First-principles data

formula, space group, system, functional, remark, calculated band gap [eV], expt.
rock-salt CaO, Fm-3m, +3% shear strain between [110] and [001], DD-RSH-CAM, -, 6.93, "unstrained CaO (Fm-3m): band gap 6.9 eV (direct, from optical data)"
YRuIr, Imma, ε_biax = -3% in the (001) plane, r2SCAN, -, 0.00, -
FePt2Mn, C2/m, -, HISS, doubtful: the cell isn't fully relaxed, 0.00, -
SrPbFeTaO6, F-43m, -, PBEsol+U, not the ground state, 2.12, -
LiO, P42/mnm, -, HSE06, -, 5.49, "LiO (P63/mmc): optical gap 3.0 eV (powder, 295 K, UV/Vis diffuse reflectance)"
Zr4FeCo, I422, -, HISS+SOC, -, 0.00, -
In2O3, C2/m, -, evGW@r2SCAN, -, 2.01, "In2O3 (Ia-3): band gap 2.95 eV (ceramic, diffuse reflectance)"
Sr4SeS2Te, Pmmm, constrained to the Ba4SeS2Te lattice, r2SCAN, doubtful: two programs disagree under PBEsol, 2.79, -
La2S3, C2/c, -, HISS+SOC, -, 3.30, La2S3 (phase not stated): band gap 2.77 eV
In3Al2P4Sb, R3m, on the lattice of In3Al2As4Sb, HSE06, -, 0.00, -
Al2CS, I-42d, -, HSE06, -, 2.53, -
Ta3Sn, Cmmm, -, r2SCAN, -, 0.00, "Ta3Sn (A15, Pm-3n): band gap 0 eV (a metal, no gap)"
La2Hf2O5Se2, I4/mmm, -, HSE06, -, 2.81, -
Au3TaS3Te, R3m, -, rSCAN, -, 0.92, -
Zr6Se3S, Amm2, -, LDA, -, 0.00, -
AuPS2, Cm, "uniaxial ε_[001] = +2.4%, ε⊥ = 0", HSE06+D3, -, 0.95, -
Zn2SSe, R3m, ε_biax = +2% in the (0001) plane, HSE06, -, 2.58, -
SrPdH6, R-3m, -, PBEsol+SOC, -, 1.48, -
Pt5Ag3, R-3m, -, MS0, -, 0.00, -
Ga3AlBAs5, R3m, constrained to the Ga3AlBP5 lattice, HSE06, -, 1.09, -
MgZnGeS4, I-4, "+2.4% uniaxial strain along [110], other dimensions held", optB88-vdW, -, 1.99, -
rhombohedral BaBiO3, -, -, M06-SX, -, 1.38, -
CsAu, Fm-3m, -, vdW-DF-cx, -, 1.91, CsAu (Pm-3m): band gap 2.5 eV
wolframite NiWO4, -, ε_biax = -3% in the (100) plane, BLYP+U, not the ground state, 2.47, "unstrained NiWO4 (wolframite, P2/c): band gap 2.97 eV"